Simulation summary

When ordered Cd<sub>0.2</sub>Zn<sub>0.8</sub>Se (space group R3m, no. 160) (-1% isotropic strain within the (0001) plane) is calculated with WC, the effective mass of electrons is 0.09 mₑ. When PtNi (space group R-3m, no. 166) is calculated with DFT-LDA, the N(E) within ~0.2 eV of E<sub>F</sub> is 1.605 states/eV per atom, the ⟨v<sub>F</sub>⟩ is 3.209 10⁵ m/s, the spin polarization near E<sub>F</sub> is -52.59 % and the largest atomic spin magnetic moment is 0.676 Bohr magnetons. Measurements on Ni0.5Pt0.5 (alloy, Fm-3m) find an ordered moment of 0.28 μB (for Ni, magnetic diffuse neutron scattering). We ran PET-OMAD-S (machine-learned potential) on AlVHf<sub>3</sub>Si<sub>3</sub> (space group Pm, no. 6) (remark: without LO-TO splitting) and found that its top zone-centre optical mode is 441 cm-1. We ran AM05 on Ni<sub>2</sub>CoPtSi<sub>8</sub> (space group Cm, no. 8) and found that its N(E) within ~0.4 eV of E<sub>F</sub> is 0.196 states/eV per atom. We ran r2SCAN meta-GGA on MnBaRbO<sub>3</sub> (space group Cmce, no. 64) and found that its largest atomic spin magnetic moment is 3.630 Bohr magnetons. When CuInO3 (space group R3m) is calculated with revPBE, the N(E) within ~0.2 eV of E<sub>F</sub> is 0.341 states/eV per atom. When Zn<sub>2</sub>AsI (space group R3m, no. 160) is calculated with PBE+D3(BJ), the lowest zone-center optical phonon frequency (negative if imaginary) is 37.67 cm-1. We ran DFT (PBE) on SnSiGeO6 (space group P2) and found that its calculated band gap is 2.76 eV. We ran DFT (PBE) on K2ClBr (space group P4/mmm) (at 4.5 GPa) and found that its cell volume per atom is 29.0 Å³ per atom. We ran DFT (PBE) on FeErLu<sub>2</sub> (space group Pnma, no. 62) and found that its E<sub>f</sub> is -0.06 eV atom⁻¹. We ran DFT-LDA on InYSc<sub>2</sub>O<sub>6</sub> (space group R3, no. 146) (+0.5% isotropic strain within the (0001) plane) and found that its energy relative to the unstrained structure is 0.564 meV atom⁻¹ and its mean in-plane stress σ<sub>∥</sub> (positive = tensile) is 1.742 GPa. When Pb<sub>3</sub>S<sub>2</sub>Se (space group I4/mmm, no. 139) is calculated with DFT-LDA, the elastic tensor component C<sub>44</sub> is 20.86 GPa, the Voigt-Reuss-Hill Poisson ratio ν<sub>VRH</sub> is 0.261, the speed of sound (longitudinal, polycrystalline) is 3.637 km s⁻¹, the transverse acoustic velocity v<sub>T</sub> in polycrystalline form is 2.068 km s⁻¹ and the Debye temperature Θ<sub>D</sub> from the average sound velocity is 232.9 K.